Calculated properties

HSE06 gives Ba<sub>3</sub>MgS<sub>4</sub> (barium magnesium sulfide) (I-43m, no. 217) a calculated band gap E<sub>g</sub> of 3.4 eV.
DD-r2SCANH with spin-orbit coupling gives BaCa<sub>2</sub>O<sub>6</sub> (P6<sub>3</sub>/mcm, no. 193) a calculated band gap E<sub>g</sub> of 5.7 eV.
HSE06 predicts that AgAsO3 (C2/m) has a calculated band gap E<sub>g</sub> of 2.4 eV.
HSE06 gives Ag<sub>2</sub>SeCl<sub>6</sub> (R-3, no. 148) a calculated band gap E<sub>g</sub> of 3.2 eV.
HSE06 gives SnRb<sub>4</sub>SeCl<sub>4</sub> (P2<sub>1</sub>/m, no. 11) a calculated band gap E<sub>g</sub> of 2.4 eV.
HSE06 predicts that CuTe2Cl (P21) has a calculated band gap E<sub>g</sub> of 1.7 eV. In experiments on CuTe2Cl (P21/c), the optical gap is 1.2 eV (single crystal, 298 K, spectral reflectance).
r2SCAN+U predicts that double perovskite CrFeLa<sub>2</sub>O<sub>6</sub> (P2<sub>1</sub>/c, no. 14) has a calculated band gap E<sub>g</sub> of 2.0 eV.
PBE gives LaNiP (lanthanum nickel phosphide) (I4<sub>1</sub>md, no. 109) a calculated band gap E<sub>g</sub> of 0.0 eV.
r²SCAN predicts that Re<sub>2</sub>Mg<sub>2</sub>Si<sub>2</sub>C (I4/mmm, no. 139) has a calculated band gap E<sub>g</sub> of 0.0 eV.
r2SCANh gives TlSe-type InTlS<sub>2</sub> (I4/mcm, no. 140) a calculated band gap E<sub>g</sub> of 1.7 eV. In the lab, InTlS2 (C2/c) shows a band gap of 2.2 eV (indirect).
r²SCAN gives SnGe<sub>8</sub>Si (I-4, no. 82) a calculated band gap E<sub>g</sub> of 0.5 eV.
rVV10 gives SiHBr<sub>3</sub>·H<sub>2</sub>O (P1, no. 1) a calculated band gap E<sub>g</sub> of 4.0 eV.
r2SCAN+rVV10 gives Cs<sub>5</sub>Rb<sub>3</sub>Ca<sub>4</sub>Cl<sub>16</sub> (cesium rubidium calcium chloride) (Pmc2<sub>1</sub>, no. 26) a calculated band gap E<sub>g</sub> of 5.2 eV.
r²SCAN predicts that NaClO<sub>4</sub> (I4<sub>1</sub>/a, no. 88) has a calculated band gap E<sub>g</sub> of 6.2 eV.
HSE06 predicts that BaMgI<sub>4</sub> (barium magnesium iodide) (I-4, no. 82) has a calculated band gap E<sub>g</sub> of 4.2 eV.
r2SCAN+U predicts that NiLiPO<sub>4</sub> (Pc, no. 7) has a calculated band gap E<sub>g</sub> of 3.5 eV. Measurements on NiLiPO4 (Pnma) find an optical gap of 5.1 eV (powder, main absorption edge in diffuse reflectance).
r²SCAN predicts that LuTa2VB8 (P6/mmm) has a calculated band gap E<sub>g</sub> of 0.0 eV.
r²SCAN predicts that intermetallic Au<sub>4</sub>Al (F-43m, no. 216) has a calculated band gap E<sub>g</sub> of 0.0 eV. In the lab, Au4Al (P213) shows a band gap of 0 eV (a metal, no gap).
r²SCAN predicts that LiSrAlP2 (I-4m2) has a calculated band gap E<sub>g</sub> of 1.0 eV.
HSE06 gives Fe<sub>2</sub>AgOF<sub>5</sub> (Imm2, no. 44) a calculated band gap E<sub>g</sub> of 3.6 eV.
r2SCAN+rVV10 gives RbAlBr<sub>4</sub> (rubidium aluminum bromide) (Pnma, no. 62) a calculated band gap E<sub>g</sub> of 4.9 eV.
r²SCAN gives Li<sub>2</sub>AgF<sub>4</sub> (lithium silver fluoride) (I4/mmm, no. 139) a calculated band gap E<sub>g</sub> of 0.4 eV.
HSE06 gives Cs<sub>2</sub>Ag<sub>2</sub>TiTe<sub>4</sub> (cesium silver titanium telluride) (C222, no. 21) a calculated band gap E<sub>g</sub> of 1.6 eV.
HSE06 predicts that GeSiF<sub>8</sub> (I4<sub>1</sub>/a, no. 88) has a calculated band gap E<sub>g</sub> of 8.7 eV.